{"formula": "tetragonal CuIn₄", "sg": "No. 139", "xc": "DFT (LDA)", "remark": "doubtful: it includes the strain energy of another functional's geometry", "formation energy from the elements [eV per atom]": 0.08}
{"formula": "hexagonal Al₃C₆Nb₄", "sg": "No. 194", "xc": "MACE-MPA-0 (machine-learned potential)", "formation energy from the elements [eV per atom]": -0.37}
{"formula": "InGa2AlS6", "sg": "R3", "xc": "RPBE", "remark": "doubtful: it includes the strain energy of another functional's geometry", "formation energy from the elements [eV per atom]": -0.54}
{"formula": "orthorhombic FeKO₆Zr₂", "sg": "No. 38", "xc": "DFT (r2SCAN)", "remark": "not the ground state; doubtful: it includes the strain energy of another functional's geometry", "formation energy from the elements [eV per atom]": -2.68}
{"formula": "NbHfSi2", "sg": "Pmmn", "xc": "DFT (PBEsol)", "formation energy from the elements [eV per atom]": -0.49}
{"formula": "tetragonal CCrNTi", "sg": "No. 123", "xc": "DFT (PBE)", "remark": "not the ground state", "formation energy from the elements [eV per atom]": -0.69}
{"formula": "rhombohedral NaSbSe₂", "sg": "No. 166", "xc": "DFT (PBEsol)", "formation energy from the elements [eV per atom]": -0.63}
{"formula": "orthorhombic Br₂CuF₂Sb", "sg": "No. 31", "xc": "PBEsol+D3(BJ)", "remark": "doubtful: it includes the strain energy of another functional's geometry", "formation energy from the elements [eV per atom]": -1.17}
{"formula": "TlAlPAs", "sg": "P3m1", "xc": "PET-OMAD-S (machine-learned potential)", "formation energy from the elements [eV per atom]": -0.09}
{"formula": "rhombohedral AlIr", "sg": "No. 166", "xc": "MACE-MPA-0 (machine-learned potential)", "formation energy from the elements [eV per atom]": -0.63, "measured": "AlIr (Pm-3m): formation enthalpy = -0.961 eV per atom (give or take 0.018, by direct synthesis calorimetry)"}
{"formula": "Fe2SSe", "sg": "P21/m", "xc": "DFT (PBE)", "formation energy from the elements [eV per atom]": -0.17}
{"formula": "hexagonal AgCo", "sg": "No. 187", "xc": "DFT (PBEsol)", "remark": "doubtful: it includes the strain energy of another functional's geometry", "formation energy from the elements [eV per atom]": 0.48}